Computed values

* LiPOS in P3m1, trigonal: PET-OMat-S (machine-learned potential) lowest zone-center optical phonon frequency (negative if imaginary) -276.6 cm-1
* LiAsSe2 in C2/m: DFT (PBEsol) lowest zone-center optical phonon frequency (negative if imaginary) 66.27 cm-1
* Ru2CoNi in P-6m2: DFT (PBEsol) lowest zone-center optical phonon frequency (negative if imaginary) 118.2 cm-1
* AgAlSeS in I2₁2₁2₁, orthorhombic, (001) plane strained biaxially by -1%: DFT (PBEsol) lowest zone-center optical phonon frequency (negative if imaginary) 10.20 cm-1
* WMoS₂Se₂, freestanding sheet, uniaxial Δa/a0 = +3.2%, with a the shortest lattice vector: rev-vdW-DF2 lowest zone-center optical phonon frequency (negative if imaginary) 114.2 cm-1
* Pb₂SiO₄ in I4/mmm, tetragonal: SevenNet-l3i5 (machine-learned potential) lowest zone-center optical phonon frequency (negative if imaginary) -108.6 cm-1
* NiAl₂ in P-3m1, trigonal, -1.6% uniaxial strain parallel to [0001]: PET-MAD-S 1.6 (machine-learned potential) lowest zone-center optical phonon frequency (negative if imaginary) 194.0 cm-1
* rutile GeO2 in P42/mnm, at 12 GPa: DFT (PBEsol) lowest zone-center optical phonon frequency (negative if imaginary) 126.8 cm-1, ⟨ε∞⟩ 4.187, isotropically averaged refractive index n(λ → ∞) 2.046, ne − no 0.076 [experiment: GeO2 (P42/mnm) at ambient pressure: electronic permittivity 4.1 (in the basal plane); GeO2 (hexagonal, P3121) at ambient pressure: size of the birefringence 0.04; GeO2 (tetragonal, rutile, P42/mnm) at ambient pressure: refractive index 2.05]
* Ru₂PtCuAl in I4mm, tetragonal: SevenNet-l3i5 (machine-learned potential) lowest zone-center optical phonon frequency (negative if imaginary) 100.2 cm-1
* LiLaP₂O₇ in I-4m2, tetragonal: MACE-MPA-0 (machine-learned potential) lowest zone-center optical phonon frequency (negative if imaginary) 110.2 cm-1
* LuInGa₂O₆ in P-3m1, trigonal: DFT (PBEsol) lowest zone-center optical phonon frequency (negative if imaginary) 77.93 cm-1
* In₂NP in Pmc2₁, orthorhombic, -2% uniaxial strain parallel to [100]: DFT (PBEsol) lowest zone-center optical phonon frequency (negative if imaginary) 58.55 cm-1
* HgSb₃ in Pm-3m, cubic: DFT-LDA lowest zone-center optical phonon frequency (negative if imaginary) -52.84 cm-1
* Si5C4Ge in I-4, +0.5% biaxial strain in the (001) plane: PET-OMAD-S+D3(BJ) (machine-learned potential) lowest zone-center optical phonon frequency (negative if imaginary) 221.0 cm-1
* corundum-type In₂O₃: PET-OMAD-S (machine-learned potential) lowest zone-center optical phonon frequency (negative if imaginary) 121.1 cm-1
* GaAl₂Sb₃ in P3m1, trigonal: DFT (PBEsol) lowest zone-center optical phonon frequency (negative if imaginary) 42.32 cm-1